First-principles data

[DFT (PBE)] orthorhombic Sc3Hf2ZrFeTe2 (Amm2): volume = 21.2 Å3/atom
[SevenNet-l3i5 (machine-learned potential)] cubic Y4In3Cu (Im-3m): volume = 25.8 Å3/atom
[DFT (PBEsol)] orthorhombic MnAs (manganese monoarsenide) (Pnma): volume = 13.6 Å3/atom
[PET-MAD-S 1.6 (machine-learned potential)] CSn7 (P-43m): volume = 29.5 Å3/atom
[DFT (PBEsol)] trigonal MnHgSeTe (P3m1) (remark: not the ground state): volume = 29.5 Å3/atom
[r2SCAN meta-GGA] orthorhombic ordered Sn0.5Si0.25Ge0.25O2 (Pmmm): volume = 10.4 Å3/atom
[LDA+U] Sr2HfTiO6 (I4/m): volume = 12.4 Å3/atom
[DFT (PBEsol)] triclinic PbSi2Ge3 (P1): volume = 24.3 Å3/atom
[EAM (force field)] hexagonal Ti3Pb (P63/mmc): volume = 22.1 Å3/atom
[SevenNet-0+D3(BJ) (machine-learned potential)] cubic LaGd3Pt4Bi4 (P-43m): volume = 25.5 Å3/atom
[CHGNet 0.3.0 (machine-learned potential)] sphalerite-type cadmium(II) telluride: volume = 36.5 Å3/atom; vs measured: volume 34.01 Å³/atom (diffraction)
[r2SCAN meta-GGA] GeC5Si2 (Cm): volume = 9.5 Å3/atom
[DFT (PBE)] SrIn2As2 (P63/mmc): volume = 29.4 Å3/atom
[MACE-MPA-0+D3(BJ) (machine-learned potential)] monoclinic ordered Cd0.5Zn0.5O (Cm): volume = 14.2 Å3/atom
[MACE-MPA-0 (machine-learned potential)] trigonal PtCu2 (P-3m1): volume = 13.5 Å3/atom
[PET-OMat-S (machine-learned potential)] orthorhombic ordered Ta0.5Nb0.5N (Amm2): volume = 11.0 Å3/atom